Simulation summary

Crystal	Symmetry	System	expt.	Functional	Remark	Result
L12 Rh3Ti	-	under uniaxial strain of +3% in the [001] direction	-	DFT-r2SCAN	-	near-Fermi-level density of states (DOS, window half-width ≈ 0.2 eV) 0.888 states/eV per atom; ⟨vF⟩ 4.183 10⁵ m/s; E(ε) − E(0) 9.808 meV/atom; σ (uniaxial, tension positive) 7.501 GPa
rhombohedral MgCaS2	R-3m, #166	-	-	DFT-r2SCAN	-	incompressibility 70 GPa
rhombohedral WZn2CaO6	R3, #146	-	-	DD-r²SCANH	-	calculated bandgap energy 5.2 eV
trigonal InSc2N3	P-3m1, #164	under uniaxial strain of +0.5% in the [0001] direction	-	evGW0@PBEsol	-	calculated bandgap energy 2.2 eV
tetragonal CuAg2SiTe4	I-42m, #121	-	-	DFT-PBEsol	-	lowest zone-center optical phonon frequency (negative if imaginary) 46.48 cm-1
NiIn4	Pm-3m	-	-	DFT-PBEsol	-	enthalpy of formation 0.0 eV per atom
cubic IrTiP	F-43m, #216	P = 2 GPa	-	DFT-PBEsol	-	lowest zone-center optical phonon frequency (negative if imaginary) 264.5 cm-1
rhombohedral PdCo3GeSi3	R3, #146	-	-	DFT-r2SCAN	-	ρ 7.777 g cm⁻³; average distance from each atom to its closest neighbor 2.339 Å; unit-cell parameter a 6.377 Å; lattice parameter c 8.004 Å; mean bond length between the Pd site and its 13 nearest neighbours 2.622 Å
rhombohedral ordered Cd0.4Zn0.6Se0.4Te0.6	R3m, #160	-	-	DFT-HSE06	-	enthalpy of formation -0.7 eV per atom
AlN	F-43m	+2.4% shear strain between [001] and [110]	AlN (F-43m): highest zone-centre phonon 646 cm⁻¹ (film, infrared spectroscopic ellipsometry)	DFT-PBEsol	without LO-TO splitting	highest Γ-point phonon frequency 656 cm-1
rhombohedral GaAcF6	R-3m, #166	-	-	DFT-PBEsol	-	calculated lowest direct bandgap 6.040 eV
cubic ScGd3O	Pm-3m, #221	-	-	AM05+U	not the ground state	incompressibility 68 GPa
monoclinic HgIn4SeTe2	P2/m, #10	-	-	optPBE-vdW	-	near-Fermi-level density of states (DOS, window half-width ≈ 0.2 eV) 0.411 states/eV per atom
HfScPdAu3	Imm2	-	-	r²SCAN+SOC	-	enthalpy of formation -0.9 eV per atom
La2Ir	Pnnm	-	-	MACE-MPA-0 (machine-learned potential)	-	enthalpy of formation -0.6 eV per atom
trigonal Ge6SiC	P3m1, #156	ε_biax = +1.5% in the (0001) plane, all other strains zero	-	HISS	-	near-Fermi-level density of states (DOS, window half-width ≈ 0.2 eV) 0.047 states/eV per atom; E(ε) − E(0) 6.207 meV/atom; ⟨σ∥⟩ (tension positive) 3.298 GPa